DFT results

BiGaPAs (Pmm2, orthorhombic) was studied in PBE+D3(BJ), where its mean atomic volume equals 27.5 Å³/atom.
Within rev-vdW-DF2, ordered W0.5Mo0.5Te2 (P-6m2, hexagonal) ((0001) in-plane biaxial strain of +1.5%) is found to have a lattice constant a of 3.588 Å, a c lattice constant of 13.98 Å, a mass density of 8.419 g/cc, a mean NN distance of 2.744 Å, a shortest Te nearest-neighbour distance of 2.742 Å and a maximum first-shell bond length around tellurium of 2.746 Å.
Within DFT (PBE), ZnSnPAs (Pmm2, orthorhombic) (uniaxially strained by -1% along [010]) is found to have a lowest zone-centre optic mode frequency (negative when imaginary) of 65.65 cm-1.
CaSn3Se2S2 (P4/mmm, tetragonal) ((001) in-plane biaxial strain of -2%) was studied in DFT (PBEsol), where its mean atomic volume equals 24.0 Å³/atom.
MnNiF4 (Cmmm, orthorhombic) was studied in DFT (PBEsol), where its maximum first-shell bond length around nickel equals 2.036 Å.
Within DFT (PBE), BaMgC2O6 (R-3m) (remark: without LO-TO splitting) is found to have a maximum zone-center phonon frequency (no LO-TO splitting) of 1419 cm-1.
Within DFT (PBEsol), CoFe (R-3m) is found to have an enthalpy of formation of 0.07 eV per atom.
TaVRe (Imma, orthorhombic) (uniaxially strained by +2% along [001], zero transverse strain) was studied in DFT (PBEsol), where its mean NN distance equals 2.680 Å, its shortest Re nearest-neighbour distance equals 2.554 Å and its maximum first-shell bond length around rhenium equals 2.573 Å.
Within DFT (PBEsol), ordered W0.75Mo0.25O3 (P4/mmm, tetragonal) (applied [100]–[001] shear of +2.25%) is found to have an elastic strain energy of 1.474 meV per atom and a shearing stress of 1.524 GPa.
Experimentally, unstrained AlAs (zincblende, F-43m) has a density of 3.76 g/cm³ (calculated from lattice parameter). zinc blende aluminum arsenide (F-43m, cubic) (uniaxially strained by -2.4% along [001]) was studied in DFT (PBE), where its mass density equals 3.624 g/cc, its mean NN distance equals 2.476 Å, its shortest As nearest-neighbour distance equals 2.476 Å, its maximum first-shell bond length around arsenic equals 2.476 Å and its average strain perpendicular to the loading direction equals 0.797 %.
TiTaRuAl (F-43m, cubic) (at 2 GPa) was studied in optB86b-vdW, where its theoretical bandgap energy equals 0.00 eV.
Experimentally, TiGa3 (I4/mmm) has a volume of 15.75 Å³/atom (diffraction). D022-TiGa3 was studied in r2SCAN meta-GGA, where its mean atomic volume equals 15.5 Å³/atom.
MoReS6 (P4/m, tetragonal) (at 8 GPa) was studied in DFT (PBE), where its electronic density of states near the Fermi level (within about 0.2 eV) equals 0.335 states/eV per atom.
Within DFT-LDA, ordered Al0.5In0.5N (R-3m, rhombohedral) (uniaxially strained by +0.75% along [0001]) is found to have a lattice constant a of 3.049 Å, a c lattice constant of 15.28 Å, a mass density of 6.875 g/cc, a mean NN distance of 2.127 Å, a shortest Al nearest-neighbour distance of 2.078 Å and a maximum first-shell bond length around aluminum of 2.078 Å.
RbPb2PBr2 (P-6m2) (+2% biaxial strain in the (0001) plane, other dimensions held) was studied in DFT (PBE) (remark: without LO-TO splitting), where its maximum zone-center phonon frequency (no LO-TO splitting) equals 183 cm-1.
ordered GaSe0.875S0.125 (Cm, monoclinic) was studied in PBE+D3(BJ), where its hole conductivity effective mass (directional harmonic mean) equals 0.237 m₀.
A two-dimensional crystal of germanium carbide (uniaxial strain of +1.6% parallel to the shortest primitive vector, no Poisson relaxation) was studied in PET-MAD-S 1.6 (machine-learned potential), where its lowest zone-centre optic mode frequency (negative when imaginary) equals 273.4 cm-1.
Within DFT (PBEsol), ordered Sc0.75In0.25N (R-3m, rhombohedral) is found to have a theoretical bandgap energy of 0.60 eV.
fcc tungsten was studied in DFT (PBE), where its average Fermi velocity equals 4.628 10⁵ m/s.
rhombohedral perovskite lanthanum gallate was studied in r2SCAN+D4, where its electron effective mass m* equals 0.49 m₀.
Within DFT (PBEsol), SnSi5Ge6 (Pmm2, orthorhombic) (uniaxially strained by -1.5% along [100]) is found to have a mean atomic volume of 22.1 Å³/atom.
GeBi2Sb2Te7 (P-3m1, trigonal) (uniaxially strained by +1.5% along [11-20]) was studied in DFT-LDA, where its elastic strain energy equals 1.328 meV per atom and its longitudinal stress in uniaxial tension (+) or compression (−) equals 0.897 GPa.
ordered Ca0.5Sr0.5TiO3 (P4/mmm, tetragonal) (constrained to the PbSrTi2O6 lattice) was studied in DFT (PBE), where its mean NN distance equals 2.131 Å and its average distance from the Ca site to its 12 nearest neighbors equals 2.774 Å.
CsKVF5 (C2/m, monoclinic) was studied in r2SCAN meta-GGA, where its maximum local spin moment equals 1.850 μB.